First-principles data

r2SCAN gives Fe₂CoIr (#123) a net magnetic moment μ of 2.3 Bohr magnetons per atom.

r2SCAN predicts that LiPd₂H₂ (#139) has a net magnetic moment μ of 0.0 Bohr magnetons per atom.

PBE predicts that LaZnTl (#186) has a net magnetic moment μ of 0.0 Bohr magnetons per atom.

r²SCAN+rVV10 gives Li₂Al₂SeSCl₄ (#5) a net magnetic moment μ of 0.0 Bohr magnetons per atom.

r²SCAN+rVV10 gives Cu2CdSnTe4 (Pmn21) a net magnetic moment μ of 0.0 Bohr magnetons per atom.

r²SCAN+rVV10 predicts that PrCuSb₂ (#129) (remark: 4f moments left out) has a net magnetic moment μ of 0.0 Bohr magnetons per atom. Experimentally, PrCuSb2 (P4/nmm) has a saturation moment per atom of 0.35 μB (layered tetragonal, single crystal, in a saturating field, along c, 3 K, SQUID magnetisation).

r²SCANh predicts that Li₂LaRh (#225) has a net magnetic moment μ of 0.0 Bohr magnetons per atom.

r²SCAN+rVV10 predicts that TaWO₂Cl₅ (#71) has a net magnetic moment μ of 0.0 Bohr magnetons per atom.